PBEsol run on cubic CsPbBr3 [Pm-3m], +1% uniaxial strain along [110] finished: density ρ = 4.722 g/cc, average nearest-neighbor distance = 3.179 Å, smallest first-neighbour distance of bromine = 2.940 Å, maximum first-shell Br–neighbour separation r_max = 2.945 Å, ⟨ε_⊥⟩ = -0.391 % [experiment: unstrained CsPbBr3 (orthorhombic, Pnma): density = 4.86 g/cm³]
PBE run on NiAs-type CrSb [P63/mmc], spins ferromagnetic finished: density of states within about 0.2 eV of the Fermi energy = 0.530 states/eV per atom, ⟨v_F⟩ = 4.808 10⁵ m/s, spin polarization around the Fermi energy = 27.58 %, largest atomic spin magnetic moment = 2.546 Bohr magnetons [experiment: CrSb (P63/mmc): ordered moment = 2.7 μB (for Cr, 298 K, neutron diffraction)]
TPSS run on cubic CsGeI3 finished: volume per atom = 42 A^3/atom [experiment: CsGeI3 (R3m): volume = 42.79 Å³/atom (293 K, diffraction)]
GW (G0W0@PBE) run on ordered AlAs0.75Sb0.25 [Cm] finished: calculated smallest direct gap = 1.811 eV
PBE+D3(BJ) run on ordered WSe1.25Te0.75 [Cm] finished: directional harmonic mean hole mass ⟨1/m_h*⟩⁻¹ = 1.025 m_0
PBEsol run on NaYBi6 [P4/mmm], under biaxial strain of -3% in the (001) plane finished: volume per atom = 28 A^3/atom
LDA run on breithauptite (NiSb) [P63/mmc], started as P63/mmc finished: density of states within about 0.2 eV of the Fermi energy = 0.474 states/eV per atom, ⟨v_F⟩ = 6.352 10⁵ m/s
LDA run on LuScAlN3 [Imm2] finished: E_form = -1.9 eV per atom
optB88-vdW run on CsGeFI2 [Pm] (remark: doubtful) finished: m_e* = 0.22 m_0
vdW-DF-C09 run on CuBiBr2I2 [P2/m], under 6 GPa finished: m_e* = 0.35 m_0
PET-OMat-S (machine-learned potential) run on MgZn2O3 [Cm], uniaxial strain ∥ [100]: +0.8% finished: E_strained − E_unstrained = 0.303 meV atom⁻¹, applied uniaxial stress (σ > 0 for tension) = 0.992 GPa
WC run on ScAl3O6 [R3] (remark: doubtful: it includes the strain energy of another functional's geometry) finished: E_form = -3.2 eV per atom
PBEsol run on ordered In0.5Ga0.5N [P-4m2], uniaxial strain ∥ [001]: +3% finished: E_strained − E_unstrained = 4.627 meV atom⁻¹, applied uniaxial stress (σ > 0 for tension) = 3.995 GPa
r²SCAN+SOC run on Li3Cd [Fm-3m] finished: calculated VBM–CBM gap = 0.0 eV
PBE run on GaSe, nanosheet, at the lattice parameters of GaS finished: E_vac − E_VBM = 5.8 eV
PBEsol run on Fe3NiSi [P2_13] finished: unit cell dimension a = 6.014 Å, density ρ = 7.766 g/cc, average nearest-neighbor distance = 2.358 Å, smallest first-neighbour distance of iron = 2.429 Å, maximum first-shell Fe–neighbour separation r_max = 2.565 Å
LAK run on BaPbSn2S6 [P4/mmm] (remark: doubtful) finished: density of states within about 0.2 eV of the Fermi energy = 0.273 states/eV per atom
r2SCAN run on Ta2Nb4C3 [C2/m], C2/m atomic arrangement with 39% mixed pairs finished: density of states within about 0.2 eV of the Fermi energy = 0.242 states/eV per atom, energy measured from that of the C2/m ordering with an unlike-pair fraction of 50% = 0.108 meV atom⁻¹
r2SCAN run on zinc-blende InAs [F-43m] (remark: without LO-TO splitting) finished: top zone-centre optical mode = 210 cm^-1 [experiment: highest zone-centre phonon = 215 cm⁻¹ (polycrystal, far-infrared reflectivity)]
HSE06 run on WSeTe, nanosheet (remark: doubtful) finished: EA = 3.7 eV
PBE run on LiAuSb [P4/nmm] (remark: doubtful: it includes the strain energy of another functional's geometry) finished: configurational energy (F-43m ordering taken as zero) = 96.33 meV atom⁻¹
MS2 run on VMoO5 [I4mm] (remark: doubtful: it includes the strain energy of another functional's geometry) finished: E_form = -2.0 eV per atom
PBE run on VCoSi [F-43m] finished: directional harmonic mean hole mass ⟨1/m_h*⟩⁻¹ = 0.715 m_0, Hill shear modulus = 105.1 GPa, aggregate Young's modulus Y (VRH) = 266.7 GPa, elastic stiffness c11 = 319.6 GPa, elastic stiffness c12 = 129.0 GPa
MACE-MPA-0 (machine-learned potential) run on ordered Sn0.25Ge0.5625Si0.1875 [Cm] finished: compression modulus = 59 GPa